Simulation summary

- Sc3NO3 in P21/m: HSE06 calculated widest band gap in the vicinity of the Fermi level 2.444 eV, calculated energy gap between occupied and unoccupied states 2.444 eV
- alpha-rhombohedral boron, substitutional S atom (7-fold site), 1 in 48: HSE06 calculated widest band gap in the vicinity of the Fermi level 1.629 eV, calculated energy gap between occupied and unoccupied states 0.000 eV [experiment: undoped B (phase not stated): band gap 1.5 eV (300 K)]
- Ag3PS4 (silver thiophosphate) in Pmn2_1: DD-r2SCANH calculated widest band gap in the vicinity of the Fermi level 2.553 eV, calculated energy gap between occupied and unoccupied states 2.553 eV [experiment: band gap 2.43 eV (powder, diffuse reflectance)]
- roquesite (copper indium sulfide), Be-on-Cu substitution, 1 in 8: r2SCAN+D3(BJ)-ATM calculated widest band gap in the vicinity of the Fermi level 0.385 eV, calculated energy gap between occupied and unoccupied states 0.000 eV [experiment: undoped CuInS2 (I-42d): band gap 1.53 eV (bulk)]
- BaLu2O4 in I41/amd, P substituting for O, 1 in 16: HSE06 calculated widest band gap in the vicinity of the Fermi level 1.718 eV, calculated energy gap between occupied and unoccupied states 1.335 eV, total magnetization of the cell 1 μ_B
- GaAl6As7 in R3: sX-LDA calculated widest band gap in the vicinity of the Fermi level 1.709 eV, calculated energy gap between occupied and unoccupied states 1.709 eV
- HfV2MoO10 in Pmn21, Sn substituting for V (site 2 of 2), 1 in 4: HSE06 (remark: doubtful) calculated widest band gap in the vicinity of the Fermi level 1.979 eV
- Bi2Se3O10 in C2/c, Te substituting for Se (4-fold site), 1 in 6: HSE06 calculated widest band gap in the vicinity of the Fermi level 4.134 eV, calculated energy gap between occupied and unoccupied states 4.134 eV
- Cs2ThCl6 in P-3m1, neutral Cl-site vacancy, 27-atom cell: HSE06 calculated widest band gap in the vicinity of the Fermi level 4.852 eV, calculated energy gap between occupied and unoccupied states 1.419 eV, total magnetization of the cell 1 μ_B, maximum spin magnetic moment on a single atom 0.347 μ_B
- Cu3GaAl2Se6 in C2: HSE06 calculated widest band gap in the vicinity of the Fermi level 1.934 eV, calculated energy gap between occupied and unoccupied states 1.934 eV
- ScIn2Ga3N6 in P3m1, C-on-N substitution (next to 3 Ga and 1 Sc), 1 in 24: LDA (remark: doubtful) calculated widest band gap in the vicinity of the Fermi level 0.426 eV
- Ba2UCu2S5 in C2/m: HSE06 (remark: doubtful) calculated widest band gap in the vicinity of the Fermi level 1.440 eV